First-principles data

PBEsol predicts that NaYBi$_6$ in P4/mmm, No. 123 (uniaxially strained by +1.5% along [001]) has an electronic density of states near the Fermi level (within about 0.2 eV) of 0.483 states/eV per atom, a strain energy per atom of 0.283 meV per atom and a longitudinal stress in uniaxial tension (+) or compression (−) of 0.358 GPa. r2SCAN predicts that TiSiC$_2$ in P6$_3$mc, No. 186 has a theoretical energy gap of 1.20 eV. PBEsol gives Sc3Al2N5 in R-3m (-1% uniaxial strain along [0001]) an atomic volume of 10.0 Å³ per atom. PBEsol gives Hf$_2$ZrO$_6$ in I4/mmm, No. 139 (at 12 gigapascals) (remark: doubtful) a directionally averaged hole effective mass (harmonic mean) of 0.700 m₀. PBE+D3(BJ) gives CdI2-type magnesium diiodide a G$_H$ of 10.56 GPa, a Hill-averaged Young's modulus of 26.41 GPa, an elastic modulus C$_{11}$ of 49.46 GPa, an elastic modulus C$_{12}$ of 13.80 GPa and an elastic modulus C$_{13}$ of 6.28 GPa. PBE predicts that magnesium tin nitride in P3m1, No. 156 ((0001) in-plane biaxial strain of -2%) has a strain energy per atom of 9.704 meV per atom and an avg. in-plane stress (+ = tension) of -5.445 GPa. PBEsol gives Zr$_2$CN in R$\bar{3}$m, No. 166 ((0001) in-plane biaxial strain of -1%) a strain component in the direction normal to (0001) of 0.637 %. PBE predicts that ordered Na$_{0.8}$Li$_{0.2}$Br in I4/mmm, No. 139 (remark: without LO-TO splitting) has a highest Γ-point phonon frequency of 228 1/cm. LDA gives TiSi$_4$C$_5$ in R3m, No. 160 (at 2 gigapascals) a lattice parameter a of 3.088 Å, a c-axis lattice parameter of 38.36 Å, a mass density of 3.464 g cm⁻³, a mean nearest-neighbour (NN) spacing of 1.884 Å, a shortest Ti–neighbor distance in the first coordination shell of 1.958 Å and a maximum distance from Ti to its first-shell neighbors of 2.043 Å. PBE gives Fe$_2$Co$_2$PtNi in P4mm, No. 99 a net magnetization of 1.67 μ_B/atom. PBEsol gives K2HgO2 in I4/mmm an atomic volume of 20.8 Å³ per atom. In experiments on it, the volume is 21.47 Å³/atom (diffraction). PBE gives ScCoSn in Pnma, No. 62 an atomic volume of 18.3 Å³ per atom. GW (G₀W₀@LDA) predicts that GeSiC2 in P-4m2 (-1.5% biaxial strain in the (001) plane) has a theoretical minimum direct band gap of 2.761 eV. PBEsol predicts that zinc blende gallium(III) nitride in F$\bar{4}$3m, No. 216 ((001) in-plane biaxial strain of -1.2%) has a theoretical minimum direct band gap of 1.758 eV. Measurements on unstrained GaN (zincblende, F-43m) find a band gap of 3.3 eV (0 K, direct). MACE-MPA-0 (machine-learned potential) predicts that wurtzite AlN in P63mc has an atomic volume of 10.7 Å³ per atom. In experiments on it, the volume is 10.43 Å³/atom (diffraction). r2SCAN predicts that NaBiHf$_2$O$_6$ in P4mm, No. 99 has an atomic volume of 13.9 Å³ per atom. PBE predicts that InGaC$_3$N$_6$ in R3c, No. 161 has a theoretical energy gap of 2.09 eV. r2SCAN predicts that orthorhombic nickel monogermanide in Pnma, No. 62 has an atomic volume of 13.3 Å³ per atom. In experiments on NiGe (Pnma), the volume is 13.40 Å³/atom (diffraction). PBE gives defect chalcopyrite cadmium aluminum sulfide in I$\bar{4}$, No. 82 an electron effective mass of 0.26 m₀. PBE gives YHg in Pm$\bar{3}$m, No. 221 an elastic modulus C$_{44}$ of 35.33 GPa, a ν$_H$ of 0.324, a polycrystalline P-wave velocity of 3.286 km/s, a polycrystalline shear wave velocity of 1.676 km/s and a θ$_D$ from elastic constants of 188.9 K. PET-OMat-S (machine-learned potential) gives MgCd$_3$Zn$_3$Se$_7$ in R3m, No. 160 a K$_0$ of 48 GPa. SevenNet-l3i5 (machine-learned potential) predicts that Li2Zn2GaSb in Pm has a lowest optical-branch frequency at the BZ center (negative for an imaginary mode) of 23.46 1/cm. HSE06@PBE predicts that BaSrNBr in R3m, No. 160 (uniaxially strained by +1.2% along [0001]) has a theoretical minimum direct band gap of 2.641 eV. r2SCAN predicts that Sr$_2$Au$_3$Sb$_3$O$_8$ in R32, No. 155 (remark: doubtful: it includes the strain energy of another functional's geometry) has a ΔH$_f$ of -1.16 eV atom⁻¹. LDA predicts that PbSi$_3$C$_3$Sn in P3m1, No. 156 (remark: doubtful: it includes the strain energy of another functional's geometry) has a ΔH$_f$ of 0.00 eV atom⁻¹. PBE predicts that Fe$_3$AlO$_6$ in R3, No. 146 (uniaxially strained by +0.8% along [0001]) has a lattice parameter a of 4.965 Å, a c-axis lattice parameter of 13.82 Å, a mass density of 4.904 g cm⁻³, a mean nearest-neighbour (NN) spacing of 1.914 Å, a shortest Al–neighbor distance in the first coordination shell of 1.887 Å and a maximum distance from Al to its first-shell neighbors of 1.984 Å. HSE06@PBE gives barium acetylide in R$\bar{3}$m, No. 166 a theoretical energy gap of 2.58 eV. HSE06 gives Ga$_5$AlN$_5$As in Cm, No. 8 a theoretical energy gap of 0.00 eV. PBE+D3(BJ) predicts that ordered Hf$_{0.5}$Ti$_{0.5}$S$_{0.5}$Se$_{1.5}$ in P3m1, No. 156 (uniaxially strained by +0.75% along [11$\bar{2}$0]) (remark: doubtful) has an electronic density of states near the Fermi level (within about 0.2 eV) of 0.154 states/eV per atom. MACE-MPA-0 (machine-learned potential) gives ordered BaHg$_{0.5}$Zn$_{0.5}$O$_2$ in P4/mmm, No. 123 an atomic volume of 19.4 Å³ per atom. LDA gives a two-dimensional (2D) nanosheet of ordered SnS$_{1.5}$Se$_{0.5}$ (remark: doubtful) a valence band maximum below the vacuum level of 6.42 eV. LDA gives TaVSe$_5$ in I4mm, No. 107 (at 6 gigapascals) an atomic volume of 22.6 Å³ per atom.